First-principles data

SrSnO3 [Imma, #74], (001) in-plane biaxial strain of -1.5% / GGA-PBE / mean atomic volume 13.4 Å^3/atom [observed: unstrained SrSnO3 (Pnma): volume 13.07 Å³/atom (diffraction)]
NaInB2C2 [P-3m1, #164] / GGA-PBEsol / mean atomic volume 10.8 Å^3/atom
Cs2LiYCl6 [Fm-3m, #225], pressurized to 4 GPa / GGA-PBE / mean atomic volume 26.0 Å^3/atom [observed: Cs2LiYCl6 (Fm-3m) at ambient pressure: volume 28.82 Å³/atom (diffraction)]
HInO2 [Pmn2_1, #31], -1.5% uniaxial deformation along [001] / PET-OMat-S (machine-learned potential) / mean atomic volume 10.4 Å^3/atom [observed: unstrained HInO2 (Pmn21): volume 9.80 Å³/atom (diffraction)]
Rb2Cs2PCl [R-3m, #166] / GGA-PBE / mean atomic volume 48.4 Å^3/atom
FePtNi6 [Pmm2], +2% biaxial strain in the (010) plane / EAM (force field) / mean atomic volume 11.4 Å^3/atom
MgCd2Se3 [P2_1, #4], +1% uniaxial deformation along [010] / r²SCAN / mean atomic volume 28.1 Å^3/atom
HfNbN2 [Imma, #74], pressurized to 2.5 GPa / GGA-PBEsol / mean atomic volume 10.8 Å^3/atom